Calculated properties

cubic TaZn₂ in #227; DFT-r2SCAN; density of states within about 0.2 eV of the Fermi level 0.377 states/eV per atom; shear modulus (Hill average) 107.5 GPa; Young's modulus (Hill average) 266.1 GPa; elastic constant C11 317.8 GPa; elastic constant C12 95.17 GPa; elastic constant C44 104.9 GPa
palladosilicide (Pd₂Si); MS-B86bl; formation energy -0.7 eV/atom; vs measured: formation enthalpy -240.2 kJ/mol
trigonal S in #154, at 0.5 GPa; HSE06+D3; lattice constant a 7.773 Å; lattice constant c 4.316 Å; density 2.122 g/cm³; mean distance to the nearest neighbour 2.040 Å; shortest distance from S to its first shell of neighbours 2.037 Å; longest distance from S to its first shell of neighbours 2.044 Å; vs measured: S (S8 molecular solid, Fddd) at ambient pressure: density 2.07 g/cm³ (298 K)
Hf2IrRhPd2Ga2 in P-4m2, on the lattice of Hf2IrRhCo2Ga2; DFT-PBEsol; density of states within about 0.2 eV of the Fermi level 0.548 states/eV per atom
monoclinic Zr₅NbC₅ in #12, -0.75% uniaxial strain along [001]; DFT-HSE06; density of states within about 0.4 eV of the Fermi level 0.258 states/eV per atom; energy relative to the unstrained cell 0.902 meV/atom; uniaxial stress, positive in tension -2.849 GPa
L10 FeNi in P4/mmm; DFT (LDA); formation energy 0.0 eV/atom
monoclinic Y₄SnSbS₂ in #10; DFT-PBEsol; bulk modulus 75 GPa
tetragonal Mo₅Ge₃ in #140; HISS; calculated band gap 0.0 eV; vs measured: band gap 0 eV (metallic, no gap)
monoclinic VMoB₂ in #9; DFT-r2SCAN; density 7.212 g/cm³; mean distance to the nearest neighbour 2.032 Å; lattice constant a 8.819 Å; lattice constant b 6.054 Å; lattice constant c 6.214 Å; β of the conventional cell 110.7 °
rhombohedral RbAuF₆ in #148; DFT-PBEsol; calculated smallest direct gap 2.254 eV
FeRh2Ga in P4/mmm; SCAN+rVV10 (remark: doubtful: it includes the strain energy of another functional's geometry); formation energy -0.5 eV/atom
tetragonal MgF₂, +3% biaxial strain in the (110) plane; QSGW; calculated band gap 13.4 eV; vs measured: unstrained MgF2 (P42/mnm): optical gap 11.8 eV (single crystal, approximate one-photon absorption edge)
Ta4Pt5Pd in P4/mmm; DFT-PBEsol (remark: without LO-TO splitting); highest zone-center phonon frequency 192 cm-1
rhombohedral double perovskite Ba₂BiTaO₆, +3.6% shear strain between [1-100] and [0001]; mTASK; calculated smallest direct gap 3.562 eV; vs measured: Ba2BiTaO6 (R-3): band gap 3.2 eV (film, 40 nm, optical absorption)
trigonal RaAs₂O₆ in #162; DFT-PBEsol; formation energy -1.8 eV/atom
V2MoSe6 in P-1, P-1 order; r2SCAN+D3(BJ); density 6.139 g/cm³; mean distance to the nearest neighbour 2.437 Å; lattice constant a 6.623 Å; lattice constant b 7.395 Å; lattice constant c 8.130 Å
tetragonal Cu₂MnHfS₄ in #121, +2% biaxial strain in the (010) plane, other dimensions held; DFT-PBEsol; net magnetic moment 0.0 μB/atom
spinel Si₃N₄; DFT-HSE06; lattice constant a 7.708 Å; density 4.070 g/cm³; mean distance to the nearest neighbour 1.798 Å; shortest distance from Si to its first shell of neighbours 1.768 Å; longest distance from Si to its first shell of neighbours 1.871 Å; vs measured: a = 7.8 Å (γ, powder, X-ray diffraction), density 4.03 g/cm³ (γ, spinel)
ZrSeTe in C2/m, -0.8% uniaxial strain along [010]; vdW-DF-cx; density of states within about 0.2 eV of the Fermi level 0.147 states/eV per atom
monoclinic In₃AlGaP₂As₃ in #6, -2.4% uniaxial strain along [001]; DFT-r2SCAN; mean electron effective mass 0.10 m_e
Ba6MgAg in I4/mmm; HSE03; elastic constant C33 17.86 GPa; elastic constant C44 8.79 GPa; Poisson's ratio (Hill average) 0.217; longitudinal speed of sound in a polycrystal 2.382 km/s; transverse speed of sound in a polycrystal 1.433 km/s; elastic Debye temperature 125.7 K
hexagonal SiO₂ in #182, -1.6% uniaxial strain along [11-20]; DFT-HSE06; calculated smallest direct gap 7.407 eV; median energy of the optical transitions 15.91 eV; vs measured: unstrained SiO2 (P42/mnm): optical gap 8.75 eV (single crystal, 290 K, optical absorption threshold)
CuAu-I ordered InGaAs2 in P-4m2; evGW@r2SCAN; calculated smallest direct gap 0.753 eV; median energy of the optical transitions 4.437 eV; vs measured: Ga0.5In0.5As (alloy, F-43m): band gap 0.72 eV (polycrystal, 300 K, direct, n = 5e16 to 2.5e18 cm-3, photoconductivity)
hexagonal WP in #194; DFT-r2SCAN; volume 18 Å³/atom; vs measured: WP (Pnma): volume 14.39 Å³/atom (diffraction)